{"formula": "RbK2Nb3O9", "sg": "P3m1", "xc": "GGA-PBEsol", "shear modulus (Hill average) [GPa]": 43.32, "Young's modulus (Hill average) [GPa]": 116.3, "highest zone-centre vibration of the computed cell [cm⁻¹]": 860.4, "energy of mixing from KNbO3 and RbNbO3 in the R3m structure [meV/atom]": 1.682, "Poisson's ratio (Hill average)": 0.343, "longitudinal speed of sound in a polycrystal [km/s]": 6.027}
{"formula": "ScInS2", "sg": "R3m", "case": "-1.2% (0001) biaxial strain", "xc": "SG4", "computed band gap [eV]": 0.0}
{"formula": "orpiment (As2S3)", "sg": "P21/c", "xc": "DFT-LDA", "remark": "doubtful: it relaxed to a cell whose proportions differ from the given one's by over 8%", "computed band gap [eV]": 1.2, "experiment": "band gap = 2.5 eV (monoclinic)"}
{"formula": "La2AlPtGe2", "sg": "Pc", "xc": "LAK", "remark": "doubtful: it includes the strain energy of another functional's geometry", "energy of mixing from LaAlGe and LaPtGe in the I41md structure [meV/atom]": 21.05}
{"formula": "La2Au4Zn2GaSn", "sg": "C222", "xc": "PBEsol+D3(BJ)", "density of states within about 0.2 eV of the Fermi level [states/eV per atom]": 0.567}
{"formula": "Mg2Sc2N2SO", "sg": "I4/mmm", "xc": "HSE06 hybrid DFT", "volume [Å³ per atom]": 12}
{"formula": "Sc2Rh6B", "sg": "Fm-3m", "xc": "r2SCAN+D3(BJ)", "volume [Å³ per atom]": 14}
{"formula": "Ba2Cu", "sg": "P-3m1", "xc": "r2SCAN meta-GGA", "lowest optical phonon at the zone centre (negative if imaginary) [cm⁻¹]": 50.44, "resistivity from phonons at 300 K (in the basal plane) [μΩ cm]": 50.19, "resistivity from phonons at 300 K (along c) [μΩ cm]": 45.73, "electron-phonon coupling constant λ": 0.395, "electrons' mean free path at 300 K [nm]": 5.456}
{"formula": "Ni6SiAs", "sg": "P4/mmm", "case": "in the Ni6SiSb lattice", "xc": "HSE06 hybrid DFT", "remark": "doubtful: the average over energy may be far from the value at the Fermi level itself, and can even change the other way", "density of states within about 0.2 eV of the Fermi level [states/eV per atom]": 0.336}
{"formula": "YSbV2O8", "sg": "I-4m2", "xc": "DFT-LDA", "computed smallest direct gap [eV]": 2.452}
{"formula": "Ba4Nb2O9", "sg": "P63/m", "xc": "GGA-PBEsol", "computed smallest direct gap [eV]": 3.706}
{"formula": "Sc3Au2Rh", "sg": "P4/mmm", "xc": "DFT-LDA", "density of states within about 0.2 eV of the Fermi level [states/eV per atom]": 0.800}
{"formula": "TaRuSi", "sg": "Cmcm", "xc": "GGA-PBEsol", "computed band gap [eV]": 0.0, "experiment": "TaRuSi (Ima2): band gap = 0 eV (a metal, no gap)"}
{"formula": "La2Mn3CoGe4", "sg": "C222", "xc": "r2SCAN meta-GGA", "mean distance from Co to its 4 nearest neighbours [Å]": 2.492}
{"formula": "MgSnP2O8", "sg": "C2/m", "xc": "WC", "computed band gap [eV]": 2.9}
{"formula": "2H-ScCuO2", "sg": "P63/mmc", "case": "uniaxially strained by -2% along [0001]", "xc": "DD-r2SCANH", "computed smallest direct gap [eV]": 4.152, "experiment": "unstrained ScCuO2 (3-layer polytype, R-3m): optical gap = 3.88 eV (powder, UV-vis absorption spectra)"}